Task: estimate the DFT-PBEsol result for the (11-20) facet of InGaAsBi (space group #160) (6.6 Å slab).
Answer: ionization potential 4.48 eV

Q: What does DFT (LDA) give for KAgO (space group I4/mmm)?
A: The volume is 20.4 Å³ per atom.
Experimentally, it has a volume of 22.40 Å³/atom (diffraction).

Task: estimate the optB88-vdW result for ordered GeTe0.75Se0.25 (space group #160).
Answer: bulk modulus 36 GPa

Q: What does PBE+D3(BJ) give for an ultrathin sheet of HfVS4 (space group #10) (layer count 2)?
A: The net magnetic moment is 0.17 μB per atom.

Task: estimate the DFT-PBE result for Mo6C5 (space group #12).
Answer: shortest distance between two atoms 1.995 Å

Task: estimate the DFT (r2SCAN) result for B2 AgMg.
Answer: density of states within about 0.2 eV of the Fermi level 0.266 states/eV per atom and mean Fermi velocity 13.29 10⁵ m/s

Task: estimate the DFT-PBE result for the (111) facet of NiSi2 (nickel disilicide) (space group #225) (9.3 Å slab).
Answer: work function 4.50 eV
Measurements on NiSi2 (Fm-3m) find a work function of 5.03 eV.

Task: estimate the SevenNet-0 (machine-learned potential) result for a neutral vacant oxygen site (Va(O)) (site 1 of 2) in Pb2Sr2O3S (space group #42) (32-atom cell, chemical potentials of the pure elements) (remark: doubtful: it includes the strain energy of another functional's geometry).
Answer: formation energy 2.88 eV

Task: estimate the DFT (r2SCAN) result for a neutral Ga vacancy (site 1 of 3) in monoclinic GaTe (space group C2/m) (36-atom cell, Ga-rich) (remark: doubtful: it includes the strain energy of another functional's geometry).
Answer: formation energy 1.84 eV

Task: estimate the DFT (r2SCAN) result for Sn2GeN4 (space group P21/m).
Answer: mean electron effective mass 0.15 electron masses

Q: What does DFT-PBEsol give for the (001) facet of Co2Cr (space group #139) (10.3 Å slab) (remark: doubtful)?
A: The density of states within about 0.2 eV of the Fermi level is 1.713 states/eV per atom.

Task: estimate the DFT (r2SCAN) result for the (11-20) surface of TaWN2 (space group P-6m2) (7.3 Å film).
Answer: work function 4.67 eV